formula  space group  system  measured  theory  remark  electron affinity χ [eV]
ZnAl2P2I2  Fmm2  sheet, 2 layers  -  PBE+D3(BJ)  doubtful  3.82
H5As3O10  P-1  sheet, 1 layer  -  HSE06@PBE  -  3.89
AlBP<sub>2</sub>  -  two-dimensional crystal  -  HSE06@PBE  -  3.34
periclase (MgO)  -  (001) facet, 10.5 Å thick film  MgO (Fm-3m): electron affinity 1 eV  PW91  -  1.68
ZrSnS4  P2/m  sheet, 2 layers  -  r2SCAN+rVV10  -  6.38
4H-CdI<sub>2</sub>  -  two-dimensional crystal, 2-layer slab  -  HSE06@PBE  -  3.67
SO6I2  C2/c  sheet, 1 layer  -  r2SCAN+D4  -  5.28
ilmenite-type SnMgO<sub>3</sub>  -  (0001) facet, 14.1 Å thick film  -  HSE06@PBE  -  2.85
Bi2Sb2Se3Te3  Pm  sheet, 2 layers  -  PBEsol+D3(BJ)  doubtful  5.00
ordered Mg<sub>0.2</sub>Zn<sub>0.8</sub>O  C2/m, No. 12  (100) facet, 17.4 Å thick film  Mg0.2Zn0.8O (P63mc): electron affinity 3.7 eV (film, UPS and UV-vis Tauc gap)  HSEsol  -  4.43
InTe  R3m  sheet, 2 layers  -  PBEsol+D3(BJ)  doubtful  3.86
GeSi3  Imm2  (010) surface, 19.2 Å film, hydrogen-capped  -  revPBE  -  3.76
SrF<sub>2</sub>  -  (110) slab, thickness ≈ 8 Å, Ca substituted for the outermost Sr  -  HSE06@PBE  -  1.02
ordered Mg<sub>0.4</sub>Zn<sub>0.6</sub>Te  R3m, No. 160  (010) facet, 8.7 Å thick film  -  PBE+D3  -  3.25
Zr<sub>3</sub>S<sub>4</sub>Se<sub>2</sub>  C2/m, No. 12  two-dimensional crystal, 2-layer slab  -  PBE+D3(BJ)  -  5.30
In<sub>2</sub>Te<sub>5</sub>  Cmc2<sub>1</sub>, No. 36  two-dimensional crystal, 2-layer slab  -  r2SCAN+D3(BJ)  -  3.98
MgSiN<sub>2</sub>  P3m1, No. 156  (11-20) facet, 9.3 Å thick film  -  PBE  -  3.02
HgNa<sub>2</sub>O<sub>2</sub>  -  (110) slab, thickness ≈ 7 Å, Pb substituted for the outermost Hg  -  HSE06  -  2.80
AlIn<sub>2</sub>N<sub>3</sub>  Imm2, No. 44  (010) facet, 20.3 Å thick film  -  PBEsol  -  4.62
BSb  -  (110) slab, thickness ≈ 8 Å, P substituted for the outermost Sb  -  r²SCAN  -  4.70
Sc<sub>2</sub>MgGeO<sub>6</sub>  P2<sub>1</sub>/c, No. 14  (010) facet, 8.0 Å thick film  -  r²SCAN  -  3.04
alpha-quartz GeO<sub>2</sub>  -  (0001) facet, 9.5 Å thick film  -  LAK  -  4.41
AlKF<sub>4</sub>  I-4m2, No. 119  (100) facet, 7.3 Å thick film  -  HSE06@PBE  -  2.35
Cd<sub>2</sub>PCl  P3m1, No. 156  (11-20) facet, 4.3 Å thick film  -  PBEsol  -  3.77
ordered GaP<sub>0.5</sub>As<sub>0.25</sub>Sb<sub>0.25</sub>  R3m, No. 160  (11-20) facet, 6.1 Å thick film  -  PBE  -  4.73
ordered Cd<sub>0.5</sub>Zn<sub>0.5</sub>Se  P3m1, No. 156  (11-20) facet, 8.1 Å thick film  -  r2SCAN+D4  -  3.71
Cd<sub>2</sub>AsCl  P3m1, No. 156  (11-20) facet, 9.0 Å thick film  -  LDA  -  4.74
GaBP<sub>2</sub>  P3m1, No. 156  (11-20) facet, 3.5 Å thick film  -  optB88-vdW  -  4.28
theta-Al<sub>2</sub>O<sub>3</sub>  -  (100) facet, 5.7 Å thick film  Al2O3 (phase not stated): electron affinity 1.92 eV  HSE06@PBE  -  2.26
ordered InP<sub>0.5</sub>As<sub>0.5</sub>  I-42d, No. 122  (110) facet, 4.2 Å thick film  -  PBEsol  -  3.66
Hg2SSe  P3m1  (11-20) surface, 10.6 Å film  -  PBEsol  -  4.92
antifluorite K<sub>2</sub>S  -  (111) facet, 12.9 Å thick film  -  PW91  -  1.24